{"formula": "PX-phase lead(II) titanate", "xc": "r2SCAN", "bulk over shear modulus": 1.61, "longitudinal sound speed [km/s]": 4.25, "transverse sound speed [km/s]": 2.48, "mean sound speed [km/s]": 2.75, "Debye temperature [K]": 334, "minimum lattice thermal conductivity [W/(m K)]": 0.85, "experiment": "PbTiO3 (P4mm): Debye temperature = 337 K (polycrystal, calorimetric, specific heat)"}
{"formula": "WPd4Au", "sg": "Pmmm", "xc": "r2SCAN", "plasma frequency [eV]": 5.11, "rms Fermi velocity [×10⁵ m/s]": 5.36, "resistivity times mean free path [×10⁻¹⁶ Ω m²]": 10.8, "lowest plasma frequency [eV]": 3.84, "highest plasma frequency [eV]": 6.45, "resistivity times mean free path along best axis [×10⁻¹⁶ Ω m²]": 7.14}
{"formula": "Ag7Au2In2", "sg": "C2/m", "xc": "r2SCAN", "interband ε2 (3 eV)": 4.2, "interband ε2 (5 eV)": 3.6}
{"formula": "Ru2HfIn", "sg": "P4/mmm", "xc": "r2SCAN", "states at the Fermi level per eV per atom of its element (Ru 4d)": 0.64, "states at the Fermi level per eV per atom of its element (Hf 5d)": 0.34, "states at the Fermi level per eV per atom of its element (In 5s)": 0.025, "states at the Fermi level per eV per atom of its element (In 5p)": 0.34}